{"compound": "Ga7Te10", "space_group": "R32", "method": "r²SCAN", "remark": "doubtful: it includes the strain energy of another functional's geometry", "formation energy from the elements [eV atom⁻¹]": -0.4, "measured": "formation enthalpy -958 kJ/mol (relying on a tabulated enthalpy of Ga₂Te₃, at 298 K, by the electromotive force method)"}
{"compound": "ordered La2Hf0.5Zr0.5RuAs2O2", "space_group": "I-42m", "method": "MACE-MPA-0 (machine-learned potential)", "G_VRH [GPa]": 41.02, "isotropic Young's modulus in the Voigt–Reuss–Hill (VRH) scheme [GPa]": 108.2, "frequency of the highest optical mode at Γ in the computed cell [1/cm]": 501.4, "ΔE_mix vs. P-4m2 La2ZrRuAs2O2 and P-4m2 La2HfRuAs2O2 [meV per atom]": -0.350, "Poisson's ratio (Voigt–Reuss–Hill average)": 0.319, "polycrystalline longitudinal sound velocity [km s⁻¹]": 4.518}